Computed values

HSE03 gives a (010) slab of AuAlS$_{2}$ in P2/c (3.5 Å thick film) an ionization potential of 5.81 eV.
When Cu3Nb2O8 (P-1) is measured, the ordered moment is 0.69 μB (triclinic, polar helicoidal magnetic phase, powder, for Cu, 1.6 K). r2SCAN gives Cu$_{3}$Nb$_{2}$O$_{8}$ in P$\bar{1}$ (remark: not the ground state) a shear modulus (Hill average) of 53.35 GPa, a Young's modulus (Hill average) of 139.0 GPa, a largest spin moment on one atom of 0.681 μB, a Poisson's ratio (Hill average) of 0.303, a longitudinal speed of sound in a polycrystal of 5.806 km/s and a transverse speed of sound in a polycrystal of 3.089 km/s.
r2SCAN+D3(BJ) gives a substitutional Hf impurity at the Ga site (Hf$_\text{Ga}$) (site 2 of 2) in gamma-GaSe in R3m (1 out of 14) a substitution energy of 1.07 eV.
TM predicts that Mg$_{2}$VIn$_{3}$S$_{8}$ in R$\bar{3}$m has a density of states within about 0.4 eV of the Fermi level of 0.144 states/eV per atom, a spin polarisation near the Fermi level of 99.05 % and a largest spin moment on one atom of 1.778 μB.
GAM predicts that the (11-20) surface of Ti4GaC2As in P-6m2 (7.7 Å film) (remark: doubtful: it includes the strain energy of another functional's geometry) has a surface energy of 2.13 J/m2.
HSE06 gives a (010) slab of ordered Zr$_{0.4}$Ti$_{0.6}$N in Immm (8.8 Å thick film) a density of states within about 0.2 eV of the Fermi level of 0.459 states/eV per atom.
r2SCAN+D3(BJ) gives the neutral Cl self-interstitial (Cl$_\text{i}$) in RhTe$_{6}$Cl$_{3}$ in R$\bar{3}$c (40-atom supercell, referenced to the pure elements) a formation energy of 0.09 eV.
HSE06+D3(BJ) predicts that ordered InTe$_{0.5}$S$_{0.5}$ in Cm has a computed band gap of 0.92 eV.
r2SCAN+SOC gives a neutral Pt vacancy (next to 6 In, 4 Pd and 2 Pt) in PtPdIn in C2/m (36-atom cell, from the pure elements) (remark: doubtful: it includes the strain energy of another functional's geometry) a formation energy of 1.20 eV.
r2SCAN gives a (110) slab of Ni$_{2}$Zr$_{2}$Ge$_{3}$ in Cmcm (7.6 Å thick film) a work function of 3.56 eV.
r2SCAN gives a substitutional Fe impurity at the Li site (Fe$_\text{Li}$) (site 1 of 3) in Li$_{7}$TaO$_{6}$ in R3 (1 out of 28) (remark: doubtful: the run may have ended in a false, metastable or unconverged electronic or spin state) a substitution energy of 4.56 eV.
HSE06 predicts that a substitutional S impurity at the Se site (S$_\text{Se}$) (site 3 of 6) in LiGeSe$_{2}$ in P$\bar{1}$ (1 out of 24) has a lattice constant a of 6.899 Å, a lattice constant b of 8.770 Å, a lattice constant c of 10.72 Å, a mean distance from the doped site to its nearest neighbour of 2.170 Å and a change in volume per atom of -0.427 %.